Simulation summary

| formula | space group | system | theory | atomic volume [A^3/atom] | measured |
|---|---|---|---|---|---|
| Mg5PdIn | P4/mmm | - | PBEsol+SOC | 21 | - |
| WVSi2 | P-6m2 | - | SCAN | 14 | - |
| BaMgYWO6 | Cm | - | DFT-PBEsol | 13 | - |
| VRu2Si | P4/mmm | - | DFT-r2SCAN | 13 | - |
| Ni4GeSi | P4/mmm | - | rev-vdW-DF2 | 13 | - |
| ScYN2 | P4mm | - | DFT-PBEsol | 13 | - |
| SrBO3 | P1 | - | DFT (LDA) | 13 | - |
| Ta7NbPt2 | Amm2 | - | MACE-MPA-0 (machine-learned potential) | 18 | - |
| ScZrSnC | P63mc | - | DFT-PBEsol | 18 | - |
| Ir4BiSb3P4 | P1 | - | PET-OMat-S (machine-learned potential) | 19 | - |
| chalcostibite copper antimony disulphide | Pnma | -1% uniaxial strain along [001] | DFT-PBEsol | 20 | unstrained CuSbS2 (Pnma): volume = 20.70 Å³/atom (diffraction) |
| B2 CoAl | Pm-3m | +2% biaxial strain in the (111) plane | DFT-r2SCAN | 12 | - |
| NiBi2 | C2/m | at 0.5 GPa | DFT-PBEsol | 23 | - |
| La2Zn2AsSbO2 | P4mm | +2.4% biaxial strain in the (001) plane | DFT-PBEsol | 20 | - |
| MoF3 | C2/m | - | r²SCAN+rVV10 | 11 | MoF3 (Pm-3m): volume = 14.81 Å³/atom (diffraction) |
| CSi7 | R3 | - | DFT-PBEsol | 16 | - |
| BaSrAgAuO4 | P-1 | - | OFR2 | 16 | - |
| Hf2NbC3 | P-3m1 | - | DFT-PBEsol | 12 | - |
| TiHfCAs | P63mc | - | r²SCAN-L | 15 | - |
| AgCd2GaO4 | Pmn21 | - | DFT-HSE06 | 15 | - |
| Ti2Se | P63/mmc | - | DFT-HSE06 | 17 | Ti2Se (Pnnm): volume = 16.46 Å³/atom (diffraction) |
| WMoRu3Ag3 | Amm2 | - | TM | 15 | - |
| Zr3N2O3 | Cmcm | - | DFT-PBEsol | 14 | - |
| La2RhCuC | P4/mmm | - | r²SCAN+D3(BJ)+SOC | 21 | - |
| magnesium gallium selenide (MgGa2Se4) | P-42m | - | DFT-PBEsol | 25 | - |
| Si4C3Ge | P-43m | at 16 GPa | DFT-r2SCAN | 12 | - |
| Al5P3As2 | Imm2 | - | DFT-r2SCAN | 21 | - |
| Ti2Pd | Fmmm | - | EAM (force field) | 17 | Ti2Pd (I4/mmm): volume = 16.00 Å³/atom (diffraction) |
| carborundum (SiC) | Imm2 | at 5 GPa | PET-MAD-S 1.6 (machine-learned potential) | 10 | SiC (R3m) at ambient pressure: volume = 10.36 Å³/atom (diffraction) |
| Ca6SnPbNF | F-43m | - | B3LYP | 24 | - |
| Tl2PbICl3 | Cm | - | DFT-HSE06 | 40 | - |
| orthorhombic CsPbBr3 | Pnma | +1.6% uniaxial strain along [001] | DFT-PBEsol | 37 | unstrained CsPbBr3 (Pnma): volume = 39.83 Å³/atom (diffraction) |